Computed values

Y₈NSe₃S₃ [R-3m] | r²SCAN | cell parameter a: 7.804 Å | unit-cell parameter c: 19.59 Å
Al2O3 [Pbcn], Sn substituting for Al, 1 in 16 | HSE06 | cell parameter a: 7.071 Å | b lattice parameter: 4.846 Å | unit-cell parameter c: 4.999 Å | average bond length at the dopant site (6 nearest neighbors): 2.160 Å | relative change in mean atomic volume: 3.521 %
Sn₄Ge₄SeTe₇ [P1] | r²SCAN | cell parameter a: 4.307 Å | b lattice parameter: 7.501 Å | unit-cell parameter c: 15.24 Å
cadmium indate [I4₁/amd], Y incorporated on the Cd sublattice, 1 in 4 | r²SCAN | cell parameter a: 6.538 Å | unit-cell parameter c: 9.260 Å | average bond length at the dopant site (4 nearest neighbors): 2.171 Å | relative change in mean atomic volume: 1.644 %
BaSr2Ti3O9 [P-3m1], Zr substituting for Ti (site 1 of 2), 1 in 6 | r²SCAN | cell parameter a: 5.629 Å | unit-cell parameter c: 6.894 Å | average bond length at the dopant site (6 nearest neighbors): 2.070 Å | relative change in mean atomic volume: 2.898 %
GaCuHf₂ [Fm-3m], Co incorporated on the Cu sublattice, 12.5% Co | r²SCAN | cell parameter a: 6.513 Å | average bond length at the dopant site (8 nearest neighbors): 2.813 Å | relative change in mean atomic volume: -0.195 %
ZnTi₄N₃ [P6₃/mmc], Al incorporated on the Zn sublattice, 12.5% Al | r²SCAN | cell parameter a: 2.993 Å | unit-cell parameter c: 23.15 Å | average bond length at the dopant site (12 nearest neighbors): 2.905 Å | relative change in mean atomic volume: 0.087 %
FeMg₂O₄ [I4₁/amd] | r²SCAN | cell parameter a: 5.876 Å | unit-cell parameter c: 8.336 Å
Al₄NiPt₃Sr₂ [P-4m2] | r²SCAN | cell parameter a: 4.360 Å | unit-cell parameter c: 10.16 Å
ordered Sc₀.₅Al₀.₅N, (001) slab, about 8 Å thick ({100} on the underlying cubic axes) | PBEsol | cell parameter a: 3.063 Å | mean nearest-neighbour (NN) spacing: 1.994 Å | separation of the outermost nuclei along the surface normal: 6.045 Å
InSmBa₃S₆ [R-3c], Hg incorporated on the In sublattice, 1 in 4 | PBEsol | cell parameter a: 11.94 Å | unit-cell parameter c: 13.89 Å | average bond length at the dopant site (6 nearest neighbors): 2.678 Å | relative change in mean atomic volume: -0.152 %
CuBO₂ [I-42d], In incorporated on the B sublattice, 1 in 10 | r²SCAN | cell parameter a: 4.360 Å | unit-cell parameter c: 7.187 Å | average bond length at the dopant site (4 nearest neighbors): 2.029 Å | relative change in mean atomic volume: 6.502 %
MnFe6Ga [P-6m2] | r²SCAN | cell parameter a: 5.263 Å | unit-cell parameter c: 4.250 Å
BaAuZnIn [R3m], Hg substituting for In, 1 in 8 | r²SCAN | cell parameter a: 4.594 Å | unit-cell parameter c: 18.21 Å | average bond length at the dopant site (6 nearest neighbors): 2.934 Å | relative change in mean atomic volume: -0.363 %
Al₅GaAs₄Sb₂ [P3m1] | r²SCAN | cell parameter a: 4.120 Å | unit-cell parameter c: 20.40 Å
PdAl2 [Fm-3m], Pb substituting for Al, 12.5% Pb | r²SCAN | cell parameter a: 6.007 Å | average bond length at the dopant site (4 nearest neighbors): 2.714 Å | relative change in mean atomic volume: 5.392 %
ZnCd₄STe₄ [R3m] | r²SCAN | cell parameter a: 4.475 Å | unit-cell parameter c: 55.02 Å
YSI, Br incorporated on the S sublattice in a sheet, 1 in 12 | r²SCAN | cell parameter a: 4.190 Å | b lattice parameter: 5.405 Å | separation of the outermost nuclei along the surface normal: 6.650 Å | average bond length at the dopant site (4 nearest neighbors): 2.964 Å | relative variation of the area per atom: 1.058 %
L12 GaFe₃ [Pm-3m], Ni incorporated on the Ga sublattice, 1 in 8 | PBEsol | cell parameter a: 3.584 Å | average bond length at the dopant site (12 nearest neighbors): 2.514 Å | relative change in mean atomic volume: -1.215 %
PbInClI₂, Te incorporated on the I sublattice in a sheet, 25% Te | PBEsol | cell parameter a: 4.478 Å | b lattice parameter: 11.33 Å | separation of the outermost nuclei along the surface normal: 5.338 Å | average bond length at the dopant site (3 nearest neighbors): 3.031 Å | relative variation of the area per atom: 3.031 %
BiCu₂La₅ [I4/mcm], Y incorporated on the La sublattice (12-fold site), 1 in 20 | r²SCAN | cell parameter a: 8.414 Å | unit-cell parameter c: 13.51 Å | average bond length at the dopant site (12 nearest neighbors): 3.527 Å | relative change in mean atomic volume: -0.527 %
cubic copper nitride, Sn incorporated on the Cu sublattice, 1 in 24 | r²SCAN | cell parameter a: 3.802 Å | average bond length at the dopant site (2 nearest neighbors): 2.680 Å | relative change in mean atomic volume: 1.004 %
ordered BaGa₀.₅Al₀.₅ [R3m], Cd incorporated on the Ga sublattice, 1 in 7 | r²SCAN | cell parameter a: 4.536 Å | unit-cell parameter c: 27.81 Å | average bond length at the dopant site (3 nearest neighbors): 2.715 Å | relative change in mean atomic volume: 1.567 %
TiI2O7 [Cmc21] | PBEsol | cell parameter a: 10.25 Å | b lattice parameter: 7.906 Å | unit-cell parameter c: 7.145 Å
InIrSc₂O₈ [Cmmm] | r²SCAN | cell parameter a: 6.635 Å | b lattice parameter: 6.752 Å | unit-cell parameter c: 6.466 Å
Rh2Co8Pt [C2/m] | r²SCAN | cell parameter a: 13.07 Å | b lattice parameter: 3.636 Å | unit-cell parameter c: 5.792 Å | calculated density: 10.95 g/cc | mean nearest-neighbour (NN) spacing: 2.513 Å | β angle of the conventional unit cell: 106.0 deg
SrHN [Cmcm] | HSE06 | cell parameter a: 5.184 Å | b lattice parameter: 6.384 Å | unit-cell parameter c: 5.453 Å | calculated density: 3.778 g/cc | mean nearest-neighbour (NN) spacing: 1.499 Å | separation of the closest pair of atoms: 1.033 Å
hexagonal tungsten trioxide [P6/mmm], Si incorporated on the O sublattice (site 1 of 2), 3.7% Si | PBEsol | cell parameter a: 7.431 Å | unit-cell parameter c: 3.876 Å | average bond length at the dopant site (2 nearest neighbors): 1.648 Å | relative change in mean atomic volume: 2.335 %
HfTi5Nb2N8 [I4/mmm], Fe substituting for Ti (site 1 of 2), 10% Fe | PBEsol | cell parameter a: 6.073 Å | unit-cell parameter c: 8.589 Å | average bond length at the dopant site (6 nearest neighbors): 2.176 Å | relative change in mean atomic volume: -0.086 %
ZnCu₂GeTe₄ [I-42m], Ta incorporated on the Zn sublattice, 1 in 4 | r²SCAN | cell parameter a: 6.079 Å | unit-cell parameter c: 12.01 Å | average bond length at the dopant site (4 nearest neighbors): 2.633 Å | relative change in mean atomic volume: 1.928 %
wurtz-stannite GaCd₂AgS₄ | r²SCAN | cell parameter a: 8.175 Å | b lattice parameter: 6.927 Å | unit-cell parameter c: 6.631 Å; vs measured: a = 8.139, b = 6.939, c = 6.601 Å (on the paper's own axes)
Pt5PdSe12 [C2/m] | r2SCAN+D3(BJ) | cell parameter a: 6.416 Å | b lattice parameter: 11.11 Å | unit-cell parameter c: 11.17 Å